Simulation summary

compound & symmetry & functional & result & experimental value \\
\hline
Fr$_2$TaPo$_3$O$_{12}$ & R$\bar{3}$m, No. 166 & r²SCAN & interband ε2 (3 eV) 3.3; interband ε2 (5 eV) 1.3 & - \\
K2Cu2PaTe4 & C2/m & r²SCAN+rVV10 & volume 30.0 Å³/atom & - \\
Rb$_4$NaF$_6$ & R$\bar{3}$c, No. 167 & r²SCAN & mean Bader basin volume (Rb) 25.3 Å³; mean Bader basin volume (Na) 7.8 Å³; mean Bader basin volume (F) 17.2 Å³ & - \\
Rb5Li6B11O22 & C2 & r²SCAN shifted to the HSE06 gap & refractive index at 589 nm (along b) 1.54; refractive index at 589 nm (at 31° from c) 1.55; refractive index at 589 nm (at 48° from a) 1.57 & - \\
RbBa$_2$SbO$_5$ & Immm, No. 71 & r²SCAN & mean Bader charge (Rb) 0.84 e; mean Bader charge (Ba) 1.54 e; mean Bader charge (Sb) 2.97 e; mean Bader charge (O) -1.38 e & - \\
TbRu2P2 & I4/mmm & r²SCAN & colour CIELAB (L*) 73; colour CIELAB (a*) 1; colour CIELAB (b*) 5; colour CIELAB (C*) 5 & - \\
CaIn$_7$ & Fm$\bar{3}$m, No. 225 & r²SCAN & electrons per atom (filled shells, In 5s) 1.3; band centre from the Fermi level (filled shells, In 5s) -4.69 eV; electrons per atom (filled shells, In 5p) 1.9; band centre from the Fermi level (filled shells, In 5p) -3.21 eV & - \\
SiO2 & C2221 & HSE & calculated least direct gap 7.48 eV; calculated band gap with spin-orbit coupling 7.48 eV & SiO2 (P42/mnm): optical gap 8.75 eV (single crystal, 290 K, optical absorption threshold); SiO2 (amorphous, fused silica): band gap 9.0 eV (298 K) \\
BaMg$_3$Pt$_2$ & C2/m, No. 12 & r²SCAN & energy of formation -0.72 eV/atom & - \\
PrAu2Al2 & P4/nmm & r²SCAN & states at Fermi level with spin-orbit coupling 0.45 per eV per atom & - \\
La$_2$RhIn & Pnma, No. 62 & r²SCAN & reflectance (450 nm) 47 %; reflectance (550 nm) 48 %; reflectance (633 nm) 48 %; reflectance (650 nm) 48 % & - \\
BaAg$_5$In$_7$ & Imm2, No. 44 & r²SCAN & mean Bader basin volume (Ba) 26.8 Å³; mean Bader basin volume (Ag) 20.8 Å³; mean Bader basin volume (In) 23.6 Å³ & - \\
C$_6$H$_{18}$F$_4$GeP$_2$ & P2$_1$/c, No. 14 & r²SCAN+rVV10 & electron density of states mass 4.4 m_e; effective density of conduction states at 300 K 2.3e+20 per cm³; distance to the next conduction band 0.00 eV; hole mass 5.6 m_e; hole density of states mass 5.2 m_e; effective density of valence states at 300 K 2.9e+20 per cm³ & - \\
C$_{12}$H$_8$CdN$_8$S$_2$ & P$\bar{1}$, No. 2 & r²SCAN+rVV10 & volume 11.5 Å³/atom & volume 12.05 Å³/atom (173 K, diffraction) \\
K$_2$NaInAs$_2$ & Ibam, No. 72 & HSE & calculated least direct gap 1.42 eV; calculated band gap with spin-orbit coupling 1.38 eV & - \\
Ag5SF5 & C2/m & r²SCAN & permittivity at 633 nm (ε1) -1.4; permittivity at 633 nm (ε2) 6.9 & - \\